MgZnO2 (P3m1), (11-20) surface, 4.9 Å film; HSE06@PBE; calculated minimum direct band gap 3.981 eV; vs experiment: MgZnO2 (alloy, P63mc): band gap = 4.5 eV (film)
rhombohedral cobalt aluminide (No. 166), Al_Co^×, 32-atom cell; DFT-PBEsol (remark: doubtful); net spin magnetization integrated over the cell 7.149 μB
cubic BAs (F-43m); DFT-PBEsol; unit-cell parameter a 4.778 Å; vs experiment: a = 4.78 Å (powder X-ray diffraction)
Sc4Ir7Si6 (Im-3m), Hf substituting for Sc, 1 in 8; r²SCAN+D3(BJ)-ATM+SOC (remark: doubtful: it includes the strain energy of another functional's geometry); ΔE_sub 0.2 eV
rhombohedral ordered Sn0.2Ge0.2Si0.6 (No. 160), In_Sn (site 2 of 2), 1 in 6; DFT-PBEsol (remark: doubtful: it relaxed to a cell whose proportions differ from the given one's by over 8%); DOS within ~0.4 eV of EF 0.089 states/eV per atom
trigonal Ta5ZrC6 (No. 164), Se_C (site 1 of 3), 1 in 24; DFT-r2SCAN (remark: doubtful: it includes the strain energy of another functional's geometry); ΔE_sub 2.6 eV
Ge2PbC3, In substituting for Ge (4-fold site) in a sheet, under +1.2% of biaxial strain in its plane, 25% In; DFT-PBEsol (remark: doubtful); E_vac − EF 4.0 eV
monoclinic BiSb3Se3Te3 (No. 6), two-dimensional structure, 1 layer; PBE+D3(BJ) (remark: doubtful); CBM depth below vacuum 4.3 eV
tetragonal Cu2LaGe2 (No. 139), (100) surface, 6.4 Å film; SevenNet-l3i5 (machine-learned potential); surface energy 1.1 J/m2
trigonal Co2PdSi6 (No. 164), (10-10) surface, 13.1 Å film; DFT-r2SCAN; surface energy 1.8 J/m2
RuTeSe (Pmn21), (010) surface, 18.5 Å film; r²SCAN+rVV10; surface energy 1.3 J/m2
Y2Sc3AlN6 (C2/m); PET-OMat-S (machine-learned potential); bulk modulus K 182 GPa